Simulation summary

MACE-MPA-0 (machine-learned potential) run on cubic GeSi4Sn3 (space group P-43m) finished: mean atomic volume = 26.0 A^3/atom
PBE+D3(BJ) run on rhombohedral MgO2Zn (space group R-3m) finished: mean atomic volume = 9.6 A^3/atom
PET-OMat-S (machine-learned potential) run on cubic CoPdSi (space group F-43m) finished: mean atomic volume = 13.9 A^3/atom
PET-MAD-S 1.6+D3(BJ) (machine-learned potential) run on tetragonal O6SnSr2Ti (space group P4/mmm), 4 GPa finished: mean atomic volume = 12.3 A^3/atom
LAK run on hexagonal O3Sc2 (space group P6/mmm) finished: mean atomic volume = 15.2 A^3/atom; vs measured: O3Sc2 (Ia-3): volume = 11.96 Å³/atom (diffraction)
GGA-PBE run on tetragonal CdHgS2 (space group P-4m2) finished: mean atomic volume = 26.7 A^3/atom
r²SCAN run on Pb4SSeTe2 (space group Pmm2), -1.6% biaxial strain in the (010) plane finished: mean atomic volume = 30.5 A^3/atom
GFN1-xTB (tight binding) run on cubic InN (space group F-43m), uniaxial strain ∥ [110]: +3% finished: mean atomic volume = 17.6 A^3/atom; vs measured: unstrained InN (P63mc): volume = 15.39 Å³/atom (diffraction)
GGA-PBE run on InGa5NAs5 (space group P3m1) finished: mean atomic volume = 22.8 A^3/atom
r²SCAN run on monoclinic N6Nb4TaZr (space group C2/m), 5 GPa finished: mean atomic volume = 10.8 A^3/atom
GGA-PBE run on monoclinic AgNiPt2Si4 (space group Pm) finished: mean atomic volume = 15.1 A^3/atom
optB88-vdW run on tungstenite (S2W) (space group P6_3/mmc) finished: mean atomic volume = 18.3 A^3/atom; vs measured: volume = 17.68 Å³/atom (diffraction)
GGA-PBEsol run on cubic EuHfKO6W (space group F-43m), 4.5 GPa finished: mean atomic volume = 12.6 A^3/atom
MACE-MPA-0+D3(BJ) (machine-learned potential) run on trigonal Al3GaIn2N6 (space group P31m), uniaxial strain ∥ [0001]: +2.4% finished: mean atomic volume = 12.4 A^3/atom
GGA-PBE run on monoclinic MoNbS3 (space group P2_1/m) finished: mean atomic volume = 17.3 A^3/atom
LAK run on cubic HfNiPb (space group F-43m) finished: mean atomic volume = 20.4 A^3/atom